Computed values

GGA-PBE gives a Ge dopant on a Ga site (site 2 of 3) in ordered Ga0.375Al0.625As in P3m1 (1 in 9) a calculated E_gap (HOMO-LUMO) of 0.000 eV. Stillinger-Weber (force field) predicts that CdHg3Zn2Te6 in P1 has an incompressibility of 46 GPa. GGA-PBEsol predicts that ordered WGe0.5Si1.5 in Cmmm has a heat of formation of -0.33 eV per atom. GGA-PBEsol gives an As dopant on a Si site in Mn2SmSi2 in I4/mmm (1 in 10) (remark: doubtful) a D(E) averaged from about 0.4 eV below to about 0.4 eV above E_F of 1.728 states/eV per atom and a spin polarisation of the electronic states near the Fermi level of 59.55 %. GGA-PBEsol gives Sc substituting for Ca in CaIn2O4 in I41/amd (1 in 4) a calculated largest energy gap near the Fermi level of 1.977 eV and a calculated E_gap (HOMO-LUMO) of 0.000 eV. As measured, undoped CaIn2O4 (Pnma) has a band gap of 3.2 eV (powder, approximate, RuO2-loaded photocatalyst). PBE0@PBE predicts that the (001) surface of C in Ia-3 (6.7 Å film, hydrogen-capped) has a VBM depth below vacuum of 4.59 eV. PBE+D3(BJ) gives a neutral S vacancy (site 3 of 7) in Mo3NbS7Se in P3m1 (36-atom cell) a D(E) averaged from about 0.4 eV below to about 0.4 eV above E_F of 0.248 states/eV per atom. r²SCAN predicts that a 2D sheet of SnTiS2Se2 in C2/m (2 layers) has a vacuum work function of 6.09 eV. r²SCAN predicts that WNi(1 1 0) in P4/mmm (9.4 Å film) has an E_surf of 3.01 J/m2. HSE06@PBE predicts that the (110) surface of Pb2SeTe in P4mm (12.7 Å film) has a calculated direct band gap of 1.223 eV. Measurements on bulk PbSe0.5Te0.5 (alloy, Fm-3m) find a band gap of 0.3 eV (300 K, optical gap). GGA-PBEsol predicts that 2H-SiC in P63mc (under -0.75% of biaxial strain in the (0001) plane) has a lattice parameter a of 3.052 angstrom and a c-axis length of 5.071 angstrom. Experiment gives unstrained SiC (α, hexagonal, P63mc) a = 3.082, c = 5.039 Å. PBEsol+U predicts that a Tl dopant on a Hg site (next to 4 Se) in Zn4Hg2Se5Te in P3m1 (25% Tl) (remark: doubtful: the moment doesn't fit the electron count, so bands are partly filled on this k-mesh) has a total spin magnetic moment of the cell of 0.662 Bohr magnetons and a largest single-site spin moment (m_max) of 0.138 Bohr magnetons. GGA-PBEsol gives a 2D sheet of ordered Sb2S1.5Se0.5Te a lattice parameter a of 4.015 angstrom, a unit-cell edge length b of 6.942 angstrom and a thickness excluding van der Waals radii of 6.947 angstrom. PBE+SOC gives a (100)-cut slab of SnMg (about 11 Å thick (on the ordered crystal's own axes), with Ca for the outermost Mg) (remark: doubtful) a D(E) averaged from about 0.2 eV below to about 0.2 eV above E_F of 0.489 states/eV per atom. PBEsol+D3(BJ) gives rock-salt MgS(1 1 0) (14.6 Å film) an electron affinity χ of 3.09 eV. LDA gives the (010) surface of In2AlAs2Sb in Imm2 (4.3 Å film) a calculated band gap of 0.94 eV. LDA (VWN) gives ordered AgAl0.5In0.5 in Pmm2 (remark: doubtful: it includes the strain energy of another functional's geometry) an E_mix (ref. AgAl and AgIn, both P-6m2) of 24.11 meV/atom. GGA-PBEsol gives a Ge dopant on an Al site (site 1 of 3) in Al3LuO6 in R3 (1 in 12) (remark: doubtful) a substitution energy E_sub of 5.26 eV. revPBE predicts that MnNa2Cl4(0 1 0) in Pbam (6.0 Å film) has a largest single-site spin moment (m_max) of 4.661 Bohr magnetons. LDA gives ferroelectric orthorhombic ZrO2(1 0 0) (5.3 Å film) an electron affinity χ of 4.12 eV. In the lab, ZrO2 (phase not stated) shows an electron affinity of 2.4 eV. PET-OMat-S+D3(BJ) (machine-learned potential) gives ordered GaTe0.5Se0.5 in P3m1 a lowest optical phonon frequency at Γ (imaginary shown as negative) of 19.96 1/cm. GGA-PBE gives RuMnP2(0 0 1) in P21/m (6.0 Å film) (remark: doubtful) a D(E) averaged from about 0.2 eV below to about 0.2 eV above E_F of 1.117 states/eV per atom. GGA-PBE gives VNb3C2N2(11-20) in P-6m2 (9.1 Å film) a vacuum work function of 3.47 eV. GGA-PBE predicts that ordered Ta0.6Nb0.4(0 0 1) in C2/m (10.3 Å film) has a D(E) averaged from about 0.2 eV below to about 0.2 eV above E_F of 1.220 states/eV per atom. GGA-PBEsol predicts that a neutral Ga vacancy in SnGa2CdO6 in P-3m1 (30-atom cell) has an average outward displacement of the defect's nearest neighbors of 0.237 angstrom and a largest atomic shift in the host crystal of 0.954 angstrom. PBE+D3(BJ) predicts that a Sb dopant on a Se site in ordered InSe0.5S0.5 in P-6m2 (12.5% Sb) (remark: doubtful) has a c-axis length of 16.65 angstrom and a ⟨d⟩ from the doped site to its 3 NNs of 2.826 angstrom. SCAN gives AlCoO3(10-11) in R-3 (7.9 Å film) (remark: doubtful: it includes the strain energy of another functional's geometry) an E_surf of 2.98 J/m2. GGA-PBE gives a neutral Cu antisite on the Al site (next to 5 Al and 6 Cu) in eta2-CuAl (30-atom cell, Al-rich) a ΔE_f of 0.84 eV. GGA-PBEsol predicts that Ni2Al5 in P63/mmc has a D(E) averaged from about 0.4 eV below to about 0.4 eV above E_F of 0.355 states/eV per atom. r²SCAN predicts that ZrGeSi4O12 in C222 (remark: doubtful: the cell and its end members may not have kept one structure) has an E_mix (ref. ZrSi2O6 and GeSi2O6, both C222) of 9.570 meV/atom. PBE+D3(BJ) predicts that α-AlLiO2(11-20) in R-3m (4.2 Å film) (remark: doubtful: it includes the strain energy of another functional's geometry) has an E_surf of 2.59 J/m2. GGA-PBE predicts that a Li dopant on a Cd site in ordered Cd0.125Zn0.875S in P3m1 (1 in 4) (remark: doubtful: the moment doesn't fit the electron count, so bands are partly filled on this k-mesh) has a total spin magnetic moment of the cell of 0.534 Bohr magnetons and a largest single-site spin moment (m_max) of 0.064 Bohr magnetons.